DFT results

PBEsol gives ordered Mg0.2Zn0.8S0.8Se0.2 (space group R3m, no. 160) (uniaxial [0001] strain of +1.5%) (remark: doubtful: the cell isn't fully relaxed) a volume of 21 A^3/atom. PBEsol predicts that ordered Hf0.2Ti0.8N (space group Immm, no. 71) has a N(E) within ~0.2 eV of E_F of 0.393 states/eV per atom. vdW-DF predicts that HfMoPt8 (space group P-1, no. 2) (uniaxial [001] strain of -2.4%) has a N(E) within ~0.2 eV of E_F of 1.058 states/eV per atom, a strain energy E_s of 6.913 meV per atom and a uniaxial stress σ (positive in tension) of -5.662 GPa. PBE predicts that ordered Sc0.375In0.125Al0.5N (space group R-3m, no. 166) (lattice parameters set to Sc3GaAl4N8 values) has a mean NN distance of 2.095 angstrom and a mean bond length between the In site and its 6 nearest neighbours of 2.238 angstrom. PBEsol gives BaMgCd2O4 (space group P4/mmm, no. 123) a N(E) within ~0.2 eV of E_F of 0.106 states/eV per atom. PBE predicts that ZrSi3O8 (space group C2/m, no. 12) has a CBM effective mass of 1.07 m₀. LDA predicts that Mg2PdZn (space group P4/mmm) (+1% uniaxial strain along [001]) has a N(E) within ~0.2 eV of E_F of 0.307 states/eV per atom. In experiments on unstrained CdS (P63mc), the static permittivity is 8.9 (300 K). PBE gives zinc-blende cadmium sulfide (ε_biax = -3% in the (111) plane) (remark: doubtful) a static k value of 10. PBE predicts that MnNiZn2 (space group P4/mmm) has a N(E) within ~0.2 eV of E_F of 0.645 states/eV per atom, a mean Fermi speed of 3.993 10⁵ m/s, a spin polarization P close to the Fermi level of -46.94 % and a largest local magnetic moment (spin contribution) of 3.024 μ_B. PBEsol gives ordered GaP0.2As0.4Sb0.4 (space group R3m, no. 160) a volume of 24 A^3/atom. PBEsol predicts that FeCoNi (space group Amm2, no. 38) (ε_biax = -3% in the (001) plane) has a N(E) within ~0.2 eV of E_F of 1.019 states/eV per atom, a spin polarization P close to the Fermi level of -35.62 %, a largest local magnetic moment (spin contribution) of 2.289 μ_B and a mean biaxial stress (tension positive) of -10.98 GPa. PBE+D3(BJ) gives LiBiO2 (space group P-6m2, no. 187) a directionally averaged hole effective mass (harmonic mean) of 0.242 m₀. Experiment gives TaSi2 (P6222) a bulk modulus of 192.5 GPa (295 K, resonant ultrasound spectroscopy). r2SCAN gives C40 tantalum disilicide an incompressibility of 196 GPa. r2SCAN gives ScRuFe2O6 (space group R3, no. 146) (remark: doubtful: it includes the strain energy of another functional's geometry) a formation energy of -2.0 eV/atom. SevenNet-0 (machine-learned potential) gives NbMoN2 (space group Pmm2) a lowest q = 0 optical phonon frequency ν_opt (minus sign if imaginary) of 124.9 1/cm. AM05 gives GaB3P4 (space group P-43m, no. 215) a calculated min. direct gap of 0.313 eV. PBE+U predicts that Li6VMn2F18 (space group P321, no. 150) has a volume of 11 A^3/atom. PET-MAD-S 1.6 (machine-learned potential) predicts that ordered Sc0.4In0.2Ga0.4N (space group R-3m, no. 166) has a formation energy of -0.9 eV/atom. PBEsol predicts that Hf2VNbN4 (space group P-6m2) has a formation energy of -1.5 eV/atom. LDA gives AuAg (space group P-6m2, no. 187) a volume of 16 A^3/atom. MACE-MPA-0 (machine-learned potential) gives HfAl (space group P4/mmm, no. 123) a volume of 19 A^3/atom. vdW-DF gives IrRhAl2 (space group P4/mmm) a N(E) within ~0.2 eV of E_F of 0.293 states/eV per atom and a mean Fermi speed of 4.486 10⁵ m/s. PBE+U predicts that Eu2Ag2Pb (space group P42/mnm, no. 136) has a magnetic moment per atom of 2.9 Bohr magnetons per atom. PBE predicts that CuH2AsO4 (space group Pna21) (-1.5% uniaxial strain along [010], other dimensions held) (remark: doubtful: the gap is so narrow that the bands may be inverted) has a directionally averaged hole effective mass (harmonic mean) of 4.141 m₀.